Calculated properties

DFT-r2SCAN run on purple plague (AuAl2) in #225 finished: cell volume per atom = 18 Å³/atom [experiment: volume 18.00 Å³/atom (diffraction)]
PET-MAD-S 1.6 (machine-learned potential) run on Ni2AuSn in #63, -1.2% uniaxial strain along [100] finished: cell volume per atom = 14 Å³/atom
DFT-PBEsol run on TiCoNiAl in #99 (remark: doubtful) finished: cell volume per atom = 12 Å³/atom
DFT-PBE run on RhCu in Pmma finished: cell volume per atom = 13 Å³/atom
r2SCAN+SOC run on TiSi2O6 in C222 finished: cell volume per atom = 16 Å³/atom
PET-OMat-S (machine-learned potential) run on Cs3RbCl4 in #65, Cmmm order with 33% unlike pairs finished: cell volume per atom = 36 Å³/atom
DFT-PBEsol run on InAl2P3 in #156 finished: cell volume per atom = 22 Å³/atom
EAM (force field) run on AgAu2 in #63, -1% biaxial strain in the (001) plane finished: cell volume per atom = 17 Å³/atom
DFT-PBE run on cubic GaAs, +1% uniaxial strain along [111] finished: cell volume per atom = 24 Å³/atom [experiment: unstrained GaAs (F-43m): volume 22.59 Å³/atom (diffraction)]
MACE-MPA-0 (machine-learned potential) run on K2Se in P63/mmc finished: cell volume per atom = 33 Å³/atom [experiment: K2Se (Fm-3m): volume 37.69 Å³/atom (diffraction)]
DFT-r2SCAN run on Ga4NPAs2 in R3m finished: cell volume per atom = 19 Å³/atom
DFT (LDA) run on AuLi2AsS4 in #111 finished: cell volume per atom = 20 Å³/atom
DFT-PBEsol run on Gd2O2Se in #164 finished: cell volume per atom = 18 Å³/atom [experiment: volume 17.81 Å³/atom (diffraction)]
PET-OMAD-S (machine-learned potential) run on Al2PAs in P-4m2 finished: cell volume per atom = 22 Å³/atom
DFT (LDA) run on BaSrTa2O6 in #123 finished: cell volume per atom = 13 Å³/atom
SevenNet-l3i5 (machine-learned potential) run on gamma''-NbNi3 finished: cell volume per atom = 12 Å³/atom [experiment: volume 12.14 Å³/atom (diffraction)]
TPSS run on Al3PAs2 in #44 finished: cell volume per atom = 22 Å³/atom
PBE+D3 run on Sb2Se3 in Pnma, +3% uniaxial strain along [010] finished: cell volume per atom = 29 Å³/atom [experiment: unstrained Sb2Se3 (Pnma): volume 27.09 Å³/atom (diffraction)]
SevenNet-l3i5 (machine-learned potential) run on TlPbCl2Br in #51, at 1.5 GPa finished: cell volume per atom = 34 Å³/atom
DFT-PBE run on Zr2Ag in #139, +2% uniaxial strain along [100] finished: cell volume per atom = 22 Å³/atom [experiment: unstrained Zr2Ag (I4/mmm): volume 21.08 Å³/atom (diffraction)]
PBE+D3(BJ) run on TiHf2S6 in #164 finished: cell volume per atom = 20 Å³/atom
DFT-r2SCAN run on fcc Au finished: cell volume per atom = 18 Å³/atom [experiment: volume 16.88 Å³/atom (293 K, diffraction)]
DFT-PBEsol run on CoRuNiSi6 in #156 finished: cell volume per atom = 13 Å³/atom
GFN1-xTB (tight binding) run on ZrTi4N5 in #12, -1% uniaxial strain along [010] finished: cell volume per atom = 9 Å³/atom